Computed values

compound  space group  case  functional  result  lab value
Sc2CaHfO6  R3, rhombohedral  -  PBE  density 5.276 g/cm³; mean distance to the nearest neighbour 2.088 Å; lattice constant a 5.494 Å; lattice constant c 14.61 Å; mean distance from the Hf site to its 6 nearest neighbours 2.109 Å  -
ScGaAl2N4  P3m1, trigonal  P3m1 ordered phase, 30% dissimilar pairs  PBEsol  density 4.023 g/cm³; mean distance to the nearest neighbour 1.929 Å; lattice constant a 3.215 Å; lattice constant c 20.73 Å  -
In2B2SbP3  Fmm2, orthorhombic  -  PBEsol  density 5.059 g/cm³; mean distance to the nearest neighbour 2.168 Å; lattice constant a 6.592 Å; lattice constant b 7.632 Å; lattice constant c 12.16 Å; mean distance from the In site to its 4 nearest neighbours 2.662 Å  -
AlBNSb  P-6m2, hexagonal  -  PBE+D3(BJ)  density 4.083 g/cm³; mean distance to the nearest neighbour 2.008 Å; lattice constant a 3.477 Å; lattice constant c 6.740 Å; mean distance from the Sb site to its 3 nearest neighbours 2.008 Å  -
GaPO4  I-4, tetragonal  -  PBE  density 2.943 g/cm³; mean distance to the nearest neighbour 1.600 Å; lattice constant a 4.982 Å; lattice constant c 7.487 Å; shortest distance from Ga to another atom 1.847 Å  GaPO4 (P3121): density = 3570 kg/m³
Al2B2N3As  P-6m2, hexagonal  -  r²SCAN+rVV10  density 2.514 g/cm³; mean distance to the nearest neighbour 1.887 Å; lattice constant a 3.268 Å; lattice constant c 13.75 Å; mean distance from the As site to its 3 nearest neighbours 1.887 Å  -
In3NPAs  P3m1  -  PBEsol  density 5.651 g/cm³; mean distance to the nearest neighbour 2.368 Å; lattice constant a 3.981 Å; lattice constant c 9.941 Å; mean distance from the In site to its first shell of neighbours 2.429 Å  -
Nb2SSe3  P-3m1, trigonal  -  PBE+D3(BJ)  density 6.121 g/cm³; mean distance to the nearest neighbour 2.549 Å; lattice constant a 3.398 Å; lattice constant c 24.68 Å; mean distance from the Nb site to its 6 nearest neighbours 2.562 Å  -
SbGaAs2  Pm, monoclinic  -  PBEsol  density 5.291 g/cm³; mean distance to the nearest neighbour 2.520 Å; lattice constant a 9.481 Å; lattice constant b 3.946 Å; lattice constant c 11.68 Å; β of the conventional cell 101.3 °  -
half-Heusler TiRuSb  F-43m  -  PBEsol  density 7.981 g/cm³; mean distance to the nearest neighbour 2.635 Å; lattice constant a 6.085 Å; mean distance from the Ru site to its 8 nearest neighbours 2.635 Å  -
SSnO4  Cmmm, orthorhombic  -  PBEsol  density 5.321 g/cm³; mean distance to the nearest neighbour 1.959 Å; lattice constant a 6.474 Å; lattice constant b 6.583 Å; lattice constant c 3.145 Å; mean distance from the S site to its 6 nearest neighbours 1.959 Å  SSnO4 (Pnma): density = 4.15 g/cm³ (experimental, not X-ray)
rock salt SnTe  Fm-3m, cubic  -  PBEsol  density 6.605 g/cm³; mean distance to the nearest neighbour 3.140 Å; lattice constant a 6.280 Å; mean distance from the Sn site to its 6 nearest neighbours 3.140 Å  density = 6.478 g/cm³, a = 6.323 Å (powder XRD)